Calculations on MgLu2B6 [P6/mmm] with PET-MAD-S 1.6 (machine-learned potential) yield a formation enthalpy of -0.59 eV/atom.
Calculations on a neutral O interstitial in Rh3PtGa2 [P2/m] (24-atom cell, from the pure elements) with r²SCAN yield a defect formation enthalpy ΔH_f of 0.77 eV.
With HSE06, we obtain for TiCoAgAl [P4mm] a density of states N(E) averaged over approximately E_F ± 0.2 eV of 0.639 states/eV per atom and an average electron speed at the Fermi level of 3.172 10⁵ m/s.
With r²SCAN, we obtain for a Fe_Ti (q = 0) center in B2 Fe1 Rh5 Ti2 [P4/mbm, No. 127] (40-atom host supercell) a density of states N(E) averaged over approximately E_F ± 0.4 eV of 0.609 states/eV per atom, a spin polarisation near the Fermi level of -13.68 %, a total spin magnetic moment of the cell of 24.67 μB and a maximum spin magnetic moment on a single atom of 3.413 μB.
Calculations on Pd8Ni3Pt [P1] with SevenNet-l3i5 (machine-learned potential) yield a Hill-averaged shear modulus G_H of 40.64 GPa, a VRH-averaged elastic modulus E of 112.5 GPa, a frequency of the highest optical mode at Γ in the computed cell of 211.2 cm⁻¹, an isotropic Poisson ratio (VRH) of 0.384, a longitudinal wave speed c_L in a polycrystal of 4.303 km s⁻¹ and a v_t (polycrystal) of 1.866 km s⁻¹.
With LDA, we obtain for Ca2 O2 S2 Sn1 [Pbam, No. 55] (remark: doubtful: it includes the strain energy of another functional's geometry) a mixing enthalpy with respect to Pbam Ca₂SnO₄ and Pbam Ca₂SnS₄ of 207.3 meV per atom.
With MACE-MPA-0 (machine-learned potential), we obtain for Al2 As3 In2 P1 [Cmm2, No. 35] a bulk modulus B_0 of 68 GPa.
Calculations on Ge5 Pb3 Sc4 [Cm, No. 8] with PBEsol yield a theoretical density of 7.817 g/cm^3, a mean NN distance of 2.846 Å, a lattice constant a of 8.057 Å, a length of lattice vector b of 8.046 Å, a c-axis length of 7.896 Å and a conventional unit cell angle β of 104.8 deg.
With HSE06, we obtain for As1 Cu1 Li2 [Cmcm, No. 63] (remark: doubtful) a calculated band gap of 0.48 eV.
Calculations on a neutral Si vacancy (site 6 of 8) in GeSi4C2 [Cm] (42-atom cell) with r²SCAN yield a density of states N(E) averaged over approximately E_F ± 0.4 eV of 0.164 states/eV per atom.
Calculations on the (11-20) surface of InGa4PSb4 [R3m] (8.6 Å film) with BLYP yield a calculated direct band gap of 0.940 eV.
With r²SCAN, we obtain for the (112̄0) surface plane of C4 Cr1 Nb2 Zr1 [R3m, No. 160] (thickness t = 6.3 Å) (remark: doubtful) a work function of 3.81 eV.
Calculations on a Pb_Al center in Al1 Co4 Ti3 [P4/mmm, No. 123] (substituted fraction x = 1/4) with PBEsol yield a density of states N(E) averaged over approximately E_F ± 0.4 eV of 0.890 states/eV per atom, a spin polarisation near the Fermi level of 14.81 %, a total spin magnetic moment of the cell of 10.78 μB and a maximum spin magnetic moment on a single atom of 0.762 μB.
With r²SCAN+SOC, we obtain for Al substituting for Hg in BeHgS2 [R3m] (1 in 13) a calculated max. energy gap near E_F of 1.272 eV and a calculated energy gap between occupied and unoccupied states of 0.000 eV.
Calculations on a Hg_Ga center in Al3 Ga2 Ni1 Sc3 [P31m, No. 157] (substituted fraction x = 1/6) with PET-OMat-S (machine-learned potential) yield a ΔE_sub of 0.84 eV.
Calculations on V substituting for Ti (site 1 of 2) in TiSi3C4 [P3m1] (12.5% V) with PBEsol yield a total spin magnetic moment of the cell of 1 μB and a maximum spin magnetic moment on a single atom of 0.217 μB.
With HSE06, we obtain for BiSeO3Cl [P212121] a lattice constant a of 6.724 Å, a length of lattice vector b of 8.026 Å and a c-axis length of 8.671 Å. Experiment gives BiSeO3Cl (P212121) a = 6.353, b = 7.978, c = 8.651 Å (single crystal, 295 K, single-crystal X-ray diffraction, on the paper's own axes).
With PBEsol, we obtain for tin(II) sulfide [I4/m, No. 87] an atomic volume of 28.6 Å^3/atom. When SnS (Pnma) is measured, the volume is 24.19 Å³/atom (diffraction).
Calculations on a Zr_Hf center in Cu1 Hf1 Sn1 [P4/nmm, No. 129] (substituted fraction x = 1/8) with r²SCAN yield a density of states N(E) averaged over approximately E_F ± 0.4 eV of 0.395 states/eV per atom.
Calculations on a Ba_Y center in Al6 Ga1 N8 Y1 [P4̄2m, No. 111] (substituted fraction x = 1/4) with PET-OMat-S (machine-learned potential) yield a ΔE_sub of 5.62 eV.
Calculations on a Tl_Al center in Al4 Fe2 Sc1 [I4/mmm, No. 139] (substituted fraction x = 1/16) with r²SCAN+rVV10 (remark: doubtful: it includes the strain energy of another functional's geometry) yield a ΔE_sub of 1.60 eV.
With BLYP, we obtain for the (101) surface plane of Al2 Co3 Mo1 [P4/mmm, No. 123] (thickness t = 5.2 Å) (remark: doubtful: it includes the strain energy of another functional's geometry) a surface energy γ of 2.17 J/m^2.
With r²SCAN+D3(BJ), we obtain for C2 N2 Ti3 V1 [C2/m, No. 12] a formation enthalpy of -1.39 eV/atom.
With HSE06, we obtain for a C_N center (next to 2 Ti and 2 Zr) in N4 Ti2 Zr1 [Cmcm, No. 63] (substituted fraction x = 1/24) a density of states N(E) averaged over approximately E_F ± 0.4 eV of 0.109 states/eV per atom.
Calculations on As2 Co2 Cu1 O8 [P1̄, No. 2] with CHGNet 0.3.0 (machine-learned potential) yield a Hill-averaged shear modulus G_H of 20.18 GPa, a VRH-averaged elastic modulus E of 53.46 GPa, an isotropic Poisson ratio (VRH) of 0.325, a longitudinal wave speed c_L in a polycrystal of 4.094 km s⁻¹, a v_t (polycrystal) of 2.086 km s⁻¹ and a Debye temperature from elastic constants of 298.6 K.
Calculations on the (001) surface plane of Ag1 Cu1 F3 [Pnma, No. 62] (thickness t = 5.5 Å) with HSE06 (remark: doubtful) yield a net spin moment of 0.20 μ_B/atom.
Calculations on the (110) surface plane of Ni3 Ta2 [P4/nmm, No. 129] (thickness t = 6.6 Å) with MACE-MPA-0 (machine-learned potential) yield a surface energy γ of 1.98 J/m^2.
With PBEsol, we obtain for an In_Mg (q = 0) center (site 4 of 4) in In3 Mg5 Sr2 [P4̄m2, No. 115] (30-atom host supercell) a density of states N(E) averaged over approximately E_F ± 0.4 eV of 0.450 states/eV per atom.
Calculations on a W_Se (q = 0) center (site 2 of 2) in Nb1 S4 Se4 W3 [P6̄m2, No. 187] (36-atom host supercell) with TM yield a density of states N(E) averaged over approximately E_F ± 0.4 eV of 0.300 states/eV per atom.
With rev-vdW-DF2, we obtain for Li substituting for Zn in BaZn2Bi2 [P-3m1] (1 in 12) a density of states N(E) averaged over approximately E_F ± 0.4 eV of 0.224 states/eV per atom.
Calculations on Sc3Zn2Ga [P4/mmm] with HSE06 yield a calculated band gap of 0.00 eV.
Calculations on ScRu6P4 [P-6m2] with HSE06 yield a density of states N(E) averaged over approximately E_F ± 0.4 eV of 0.302 states/eV per atom.